Calculated properties

crystal  space group  system  method  remark  result  lab value
MnO  -  slab cut parallel to the (110) plane, approx. thickness 9 Å, Co instead of the outermost Mn  PBE  -  density of states within about 0.2 eV of the Fermi level 0.613 states/eV per atom; spin polarisation near the Fermi level 25.02 %; largest spin moment on one atom 4.225 μB  -
ZrTaN2  P-3m1  (10-10) slab, 10.4 Å thin film  PBEsol  -  surface energy 1.88 J/m²  -
Cu4TiS4  I-42m  -  PET-OMAD-S+D3(BJ) (machine-learned potential)  -  formation energy -0.67 eV per atom  -
PtNiSi  F-43m  (1 1 0) slab, 7.7 Å thin film  PBEsol  -  work function 5.07 eV  -
BaSrSnTiO6  Pmmm  -  PBEsol  -  volume 13.0 Å³ per atom  -
Ba2YNbO6  -  slab cut parallel to the (110) plane, approx. thickness 9 Å, Se instead of the outermost O  PBEsol  -  work function 4.15 eV  -
W3SiC4  P-43m  -  r2SCAN  doubtful: it includes the strain energy of another functional's geometry  formation energy 0.41 eV per atom  -
Cs2PdC2  P-3m1  Ga substituting for C, 1 in 12  r2SCAN  -  substitution energy 2.79 eV  -
GaTeCl  -  Sn substituting for Ga in a sheet, 1 in 12  AM05  doubtful: it includes the strain energy of another functional's geometry  substitution energy 1.26 eV  -
Sc2GaAlN4  P4/mmm  -  MACE-MPA-0 (machine-learned potential)  -  elastic constant C44 136.9 GPa; Poisson's ratio (Hill average) 0.242; longitudinal speed of sound in a polycrystal 8.714 km/s; transverse speed of sound in a polycrystal 5.086 km/s; elastic Debye temperature 765.9 K  -
ZrNb3C4  R-3m  (11-20) slab, 6.4 Å thin film  r2SCAN  -  surface energy 3.23 J/m²  -
TiP  P63/mmc  (11-20) slab, 8.6 Å thin film  PBEsol  -  work function 4.31 eV  -
stishovite (SiO2)  P42/mnm  (1 0 0) slab, 6.3 Å thin film  PBEsol  -  electron affinity 4.14 eV  SiO2 (amorphous): electron affinity 0.9 eV (300 K, approximate)
CoFe  R-3m  (11-20) slab, 5.0 Å thin film  MACE-MPA-0 (machine-learned potential)  -  surface energy 2.27 J/m²  -
ZrNi4As2  P42/mnm  (0 0 1) slab, 5.6 Å thin film  PBEsol  -  surface energy 1.92 J/m²  -
Ge3C  P3m1  -  LDA  -  density of states within about 0.4 eV of the Fermi level 0.210 states/eV per atom  -
Fe2GeSi  P21  -  PBE  -  lattice constant a 4.577 Å; lattice constant b 4.576 Å; lattice constant c 4.585 Å; density 7.345 g/cm³; mean distance to the nearest neighbour 2.331 Å; β of the conventional cell 90.68 °  -
Sb4S3Se3  Pm  As substitutional on Se (site 3 of 6), dopant: As, 8.33%  r2SCAN+D3(BJ)  -  lattice constant a 11.20 Å; lattice constant b 3.905 Å; lattice constant c 11.87 Å; mean distance from the doped site to its 3 nearest neighbours 2.703 Å; change in volume per atom -0.499 %  -
In2PSb  R3m  neutral interstitial P, 28-atom supercell, referenced to the pure elements  WC  doubtful: it includes the strain energy of another functional's geometry  formation energy 2.02 eV  -
Sc3AlIn2N6  Cm  -  PBEsol  doubtful  hole mass (harmonic mean over directions) 0.624 m_e  -
Mg2Zn2SnSiO8  Imm2  -  r2SCAN+D3(BJ)-ATM  -  static dielectric constant 11.7  -
α-cristobalite GeO2  P41212  -  MACE-MPA-0+D3(BJ) (machine-learned potential)  -  volume 14.9 Å³ per atom  GeO2 (P42/mnm): volume 9.21 Å³/atom (diffraction)
Ge9Sn2Si  Cm  -  PET-OMAD-S (machine-learned potential)  -  bulk modulus 59 GPa  -
Ti2NbAl3  P-3m1  (10-10) slab, 3.9 Å thin film  PBEsol  -  work function 4.12 eV  -
LiCl  Immm  neutral Cl interstitial, under +1.6% of biaxial strain in the (110) plane, 32-atom cell, Cl-rich  PBE  doubtful: it includes the strain energy of another functional's geometry  formation energy 2.75 eV  -
In4As3P  P-43m  -  r2SCAN  -  energy of mixing from InAs and InP in the F-43m structure 4.020 meV/atom  -
NiCuAl3  P3m1  (11-20) slab, 6.1 Å thin film  PBEsol  -  surface energy 1.57 J/m²  -
LuAlO3  R-3c  -  PBEsol  -  volume 9.7 Å³ per atom  -
Ru3Pt5  C2/m  -  PBEsol  -  lattice constant a 9.003 Å; lattice constant b 2.717 Å; lattice constant c 9.533 Å  -
HfZrO4  I41/a  (1 1 0) slab, 7.1 Å thin film  PBE  -  electron affinity 2.13 eV  -
GaP  -  (1 1 0) slab, 3.8 Å thin film  LDA  -  ionization energy 5.72 eV  ionisation energy 6.01 eV ((110) face)
LiMg2Pt  R-3m  In substituting for Li, under +2% of biaxial strain in the (111) plane, 1 in 8  PBE  -  density of states within about 0.4 eV of the Fermi level 0.353 states/eV per atom  -